DFT results

chalcopyrite ZnGeAs2 (I-42d), biaxially strained by +4.5% in the (001) plane
functional: DFT (PBE)
theoretical energy band gap: 0.0 eV
experiment: unstrained ZnGeAs2 (chalcopyrite, I-42d): band gap = 1.15 eV (at Γ)

ordered In0.875Ga0.125Te0.125Se0.875 (P3m1)
functional: PET-MAD-S 1.6+D3(BJ) (machine-learned potential)
ΔEf: -0.6 eV/atom

InGaAl2P4 (P3m1), +1.5% biaxial strain in the (0001) plane
functional: DFT (PBEsol)
lattice parameter a: 3.980 Å
cell length c: 12.84 Å
density: 3.416 g/cm^3
mean nearest-neighbour distance: 2.393 Å
d_min(Al–first shell): 2.364 Å
longest Al–neighbour distance in the first coordination sphere: 2.413 Å

ScGa3O6 (Cm), (001) plane strained biaxially by +3%, remaining dimensions unchanged
functional: mBJ
theoretical direct gap Eg,dir: 4.424 eV

TiCo6Ge6 (P6/mmm), (11-20) plane strained biaxially by -3.6%, remaining dimensions unchanged
functional: DFT (PBEsol)
theoretical energy band gap: 0.0 eV

wurtzite AlN (P63mc), +2.4% uniaxial strain along [11-20], other dimensions held
functional: HSE06@PBE
theoretical energy band gap: 5.2 eV
experiment: unstrained AlN (P63mc): band gap = 6.1 eV (direct)

nickeline (NiAs) (P63/mmc), input structure in space group P63/mmc
functional: DFT (PBEsol)
theoretical energy band gap: 0.0 eV
experiment: band gap = 0 eV (niccolite, metallic, no gap)

isoferroplatinum (Pt3Fe)
functional: SevenNet-0 (machine-learned potential)
remark: not the ground state
atomic volume: 15 Å³/atom
experiment: volume = 14.42 Å³/atom (diffraction)

Ga2AlPAs2 (I-4m2)
functional: GFN1-xTB (tight binding)
elastic tensor component C44: 39.11 GPa
Poisson's ratio (Voigt–Reuss–Hill average): 0.288
empirically estimated Vickers hardness: 4.733 GPa
polycrystalline longitudinal sound velocity: 4.981 km/s
vt (polycrystal): 2.719 km/s
θD from the mean sound velocity: 319.0 K

W3VSi8 (P2/m)
functional: DFT (PBEsol)
atomic volume: 13 Å³/atom

FePdNi6 (P4/mmm), biaxially strained by +3% in the (001) plane
functional: PET-OMat-S (machine-learned potential)
atomic volume: 12 Å³/atom

HfTaC2 (P-4m2)
functional: DFT (PBE)
remark: doubtful: it includes the strain energy of another functional's geometry
ΔEf: -0.3 eV/atom

PbGe11 (P3m1)
functional: DFT (PBE)
density: 5.499 g/cm^3
mean nearest-neighbour distance: 2.525 Å
lattice parameter a: 4.126 Å
cell length c: 20.61 Å
average distance from the Pb site to its 4 nearest neighbors: 2.696 Å

Hf2Ti3N5 (R-3m), -1.5% uniaxial strain along [0001], other dimensions held
functional: DFT (PBE)
N(E) within ~0.2 eV of EF: 0.395 states/eV per atom
E_strained − E_unstrained: 3.483 meV/atom
tension-positive uniaxial stress: -7.001 GPa

MoAs2 (C2/m), initialized in the C2 phase
functional: PET-OMat-S (machine-learned potential)
E − E(C2/m): 0.00 meV/atom

ordered Mg0.5Zn0.5O (P3m1), +1% uniaxial deformation along [0001]
functional: DFT (PBEsol)
theoretical energy band gap: 1.5 eV
experiment: Mg0.5Zn0.5O (alloy): band gap = 4.5 eV (film, metastable solid solution)

cubic KCdF3
functional: DFT (PBEsol)
remark: doubtful
hole effective mass (harmonic mean over directions): 0.966 mₑ

ZnFe2Se4 (Fd-3m)
functional: MACE-MPA-0 (machine-learned potential)
remark: without LO-TO splitting
ω_max(Γ): 245 cm^-1

cubic Ag2O (Pn-3m), +1.6% biaxial strain in the (110) plane
functional: MACE-MPA-0+D3(BJ) (machine-learned potential)
lowest zone-center optical phonon frequency (negative if imaginary): 23.15 cm^-1

CdHgZr2S6 (R32), -0.8% biaxial strain in the (0001) plane
functional: DFT (LDA)
remark: doubtful
hole effective mass (harmonic mean over directions): 0.638 mₑ

ordered TiSi0.875Ge0.125 (P2/m), +2.4% uniaxial deformation along [100]
functional: PET-OMAD-S (machine-learned potential)
remark: doubtful
E_strained − E_unstrained: 1.321 meV/atom
tension-positive uniaxial stress: 1.126 GPa

GeSi2 (C2/m), biaxially strained by -1.5% in the (001) plane
functional: GFN1-xTB (tight binding)
E_strained − E_unstrained: 4.628 meV/atom
mean in-plane stress (negative in compression): -2.196 GPa

PbSnSSe (Pmm2), -4.5% [001] uniaxial strain, lateral dimensions fixed
functional: DFT (PBEsol)
mean nearest-neighbour distance: 2.854 Å
d_min(Se–first shell): 2.909 Å
longest Se–neighbour distance in the first coordination sphere: 2.959 Å

K5NaSe3 (P-62m)
functional: PBE+D3
atomic volume: 36 Å³/atom

hexagonal GeSb4Te7 (P-3m1)
functional: HSE03
theoretical energy band gap: 0.4 eV
experiment: GeSb4Te7 (amorphous): optical gap = 0.5 eV (film, optical transmission)

HfTi2NbN4 (P2/m), at a pressure of 16 GPa
functional: DFT (PBEsol)
lattice parameter a: 5.210 Å
b-axis length: 3.005 Å
cell length c: 5.227 Å
density: 9.098 g/cm^3
mean nearest-neighbour distance: 2.108 Å
d_min(Ti–first shell): 2.087 Å

ordered Si0.375Ge0.625 (P-43m)
functional: DFT (r2SCAN)
theoretical direct gap Eg,dir: 0.736 eV

PtNi3 (Cmmm)
functional: DFT (PBEsol)
atomic volume: 12 Å³/atom

ordered Bi2SbTe2.5Se0.5 (P3m1), (0001) plane strained biaxially by +3%, remaining dimensions unchanged
functional: PBE+D3(BJ)
E_strained − E_unstrained: 17.35 meV/atom
mean in-plane stress (negative in compression): 2.707 GPa

ScInSe3 (Cm)
functional: DFT (PBE)
density: 5.004 g/cm^3
mean nearest-neighbour distance: 2.650 Å
lattice parameter a: 13.96 Å
b-axis length: 3.963 Å
cell length c: 9.993 Å
β angle of the conventional unit cell: 107.7 deg

TiW2NbO8 (Pmmm)
functional: MACE-MPA-0 (machine-learned potential)
remark: doubtful: it relaxed to a cell whose proportions differ from the given one's by over 8%
atomic volume: 12 Å³/atom

Pb3CdSeTe3 (Pmmm), -2.4% uniaxial deformation along [010]
functional: DFT (PBE)
tension-positive uniaxial stress: -2.861 GPa